According to PET-MAD-S 1.6 (machine-learned potential), WMoGe₂Si₂ (Amm2) (+1% biaxial strain in the (001) plane) has a volume of 14.4 Å³ per atom.
According to PET-OMAD-S (machine-learned potential), B2 MgAg (Pm3̄m) (at 2 GPa) has a volume of 17.2 Å³ per atom. In experiments on MgAg (Pm-3m) at ambient pressure, the volume is 18.00 Å³/atom (diffraction).
At the PBE+D3 level, β-indium(II) selenide (+0.8% biaxial strain in the (0001) plane) shows a volume of 30.7 Å³ per atom.
According to GFN1-xTB (tight binding), NiSi (Pmmn) (at 4 GPa) (remark: doubtful: it relaxed to a cell whose proportions differ from the given one's by over 8%) has a volume of 13.0 Å³ per atom. As measured, NiSi (Pnma) at ambient pressure has a volume of 12.15 Å³/atom (diffraction).
At the SevenNet-0 (machine-learned potential) level, Fe₅Co₂Pd₂Ni (Amm2) shows a volume of 12.5 Å³ per atom.
At the PET-OMat-S+D3(BJ) (machine-learned potential) level, copper zinc tin selenide (I4̄2m) (-1.5% biaxial strain in the (100) plane) shows a volume of 22.6 Å³ per atom. In experiments on unstrained Cu2ZnSnSe4 (I-42m), the volume is 22.93 Å³/atom (diffraction).
According to SevenNet-l3i5 (machine-learned potential), VAu₄ (I4/m) (-1.2% biaxial strain in the (110) plane) has a volume of 17.3 Å³ per atom.
At the Stillinger-Weber (force field) level, Cd₃S₂Se (P3m1) (-0.75% biaxial strain in the (0001) plane) shows a volume of 25.5 Å³ per atom.
According to MACE-MPA-0 (machine-learned potential), KCo₂Ga₉ (P6/mmm) has a volume of 18.0 Å³ per atom.
According to GGA-PBEsol, ordered W₀.₇₅Mo₀.₂₅O₃ (P4) has a volume of 13.5 Å³ per atom.
At the GGA-PBE level, Ti (I4/mmm) shows a volume of 17.2 Å³ per atom. Experimentally, Ti (P63/mmc) has a volume of 17.66 Å³/atom (diffraction).
According to PBE+D3(BJ), SnPt₂Te₆ (P3̄m1) (-0.8% uniaxial strain along [0001]) has a volume of 25.9 Å³ per atom.